DFT results

compound  symmetry  system  measured  theory  remark  result
Ca2Au2Pb  P4/mbm  cadmium-for-lead substitution, 1 of 6 replaced  -  LDA  -  unit cell dimension a 7.818 Å; lattice parameter c 3.762 Å; average distance from the dopant site to its 14 nearest neighbors 3.395 Å; change in cell volume per atom -0.464 %
TiMoSe4  P-6m2  -  -  LDA  -  density of states within about 0.4 eV of the Fermi energy 0.324 states/eV per atom
Bi2SbGaTe6  Cm  -  -  rev-vdW-DF2  -  mean atomic volume 32.6 Å^3/atom
KYF4  -  (11-20)-oriented film, thickness ≈ 8 Å, indices referred to the ordered cell, Cs substituted for the outermost K  -  LDA  -  VBM depth below vacuum 7.69 eV
cuprite (Cu2O)  -  -  formation enthalpy -168.6 kJ/mol, or -0.5825 eV/atom (cuprite, 298 K)  r2SCAN  -  ΔH_f -0.49 eV per atom
ordered Ga0.5Al0.5As  R3m  (11-20) surface, 4.0 Å slab  -  BLYP  -  electron affinity χ 3.15 eV
Ga4NP3  P-4m2  neutral P interstitial, 32-atom cell  -  HSE06  -  theoretical largest energy gap near the Fermi level 1.003 eV; theoretical energy separation between the highest filled and lowest empty states 1.003 eV; net μ_spin per cell 1 μ_B; maximum spin magnetic moment on a single atom 0.102 μ_B
RuCuAl4  R-3m  -  -  revPBE  -  density of states within about 0.2 eV of the Fermi energy 0.381 states/eV per atom
ordered Zr0.5Ti0.5O2  Pmma  (1 0 0) surface, 7.8 Å slab  -  PBEsol  -  VBM depth below vacuum 6.72 eV
InBNSb  P3m1  (11-20) surface, 5.4 Å slab  -  r2SCAN  -  electron work function 4.63 eV
ZnCdSSe  Pm  -  -  Stillinger-Weber (force field)  -  Zn2SSe–Cd2SSe mixing energy (R3m endmembers as reference) 16.29 meV/atom
GeSiN2O  Cc  -  -  r2SCAN0  -  theoretical electronic band gap 6.53 eV
Cu3Au-type Pt3Cd  -  -  -  PBEsol  -  density of states within about 0.4 eV of the Fermi energy 0.800 states/eV per atom
YSc2InN4  I4/mmm  (1 0 0) surface, 9.3 Å slab  -  r2SCAN  -  surface energy per unit area 1.06 J/m²
MoSeTe  Cm  2D sheet, 2L  -  r2SCAN+rVV10  -  theoretical electronic band gap 0.79 eV
Ag2Se  Cmcm  (1 0 0) surface, 4.5 Å slab  bulk Ag2Se (P212121): band gap 0.08 eV (293 K)  HSE06@PBE  -  theoretical electronic band gap 2.68 eV
ordered Hf0.5Ti0.5O2  -  (001)-oriented film, thickness ≈ 7 Å, indices referred to the ordered cell, Se substituted for the outermost O  -  PBEsol  -  theoretical min. direct gap 1.450 eV
CuAlI4  C2/m  -  -  PBE+D3(BJ)  -  unit cell dimension a 13.49 Å; b 3.989 Å; lattice parameter c 6.921 Å; density ρ 5.419 g/cm^3; average nearest-neighbor distance ⟨d_NN⟩ 2.761 Å; angle between the a and c axes of the conventional cell 100.2 degrees
ZnTe  F-43m  -  volume 28.22 Å³/atom (diffraction)  revPBE+D3(BJ)  -  mean atomic volume 27.5 Å^3/atom
alpha-SnO  P4/nmm  2D sheet, 1L  SnO (P4/nmm): electron affinity 3.8 eV (printed film about 4 nm thick, UPS)  revPBE+D3(BJ)  -  electron affinity χ 2.19 eV
MgAg3  Imm2  -  -  PBE  -  ΔH_f -0.13 eV per atom
SrTiO3  R3m  neutral missing strontium atom, 35-atom host supercell  -  PBE  -  maximum spin magnetic moment on a single atom 0.129 μ_B
MgZrN2  R-3m  (11-20) surface, 9.7 Å slab  -  PBEsol  -  electron affinity χ 2.35 eV
TaSTe  R3m  2D sheet, 2L  -  rVV10  doubtful  electron work function 4.98 eV
TiNbC2  R-3m  (11-20) surface, 6.2 Å slab  -  r2SCAN  -  electron work function 3.88 eV
NaCrSSe  R3m  (11-20) surface, 7.4 Å slab  -  LDA  -  theoretical electronic band gap 0.00 eV
alpha-Ta2C  -  (10-10) surface, 8.1 Å slab  -  PBE  -  average nearest-neighbor distance ⟨d_NN⟩ 2.152 Å; film thickness t from the outermost nuclear positions 6.760 Å; shortest interatomic distance d_min 2.104 Å
corundum-type In2O3  -  (0001) surface, 7.3 Å slab  bulk In2O3 (Ia-3): band gap 2.7 eV  PBEsol  -  theoretical min. direct gap 1.629 eV
BiSbTe3  C2/m  sheet, 1 layer  -  HSE06@PBE  -  electron affinity χ 4.04 eV
ordered Al0.5Ga0.5Sb  P-4m2  -  -  PBE+D3(BJ)  -  maximum phonon frequency at Γ (simulation cell) 330.0 cm^-1; GaSb–AlSb mixing energy (F-43m endmembers as reference) 2.811 meV/atom
MgCdIn4S8  F-43m  -  -  r2SCAN  -  conduction-band effective mass 0.17 m_0
Ga2AlP3  I-4m2  (1 0 0) surface, 3.9 Å slab  -  PBEsol  -  surface energy per unit area 0.74 J/m²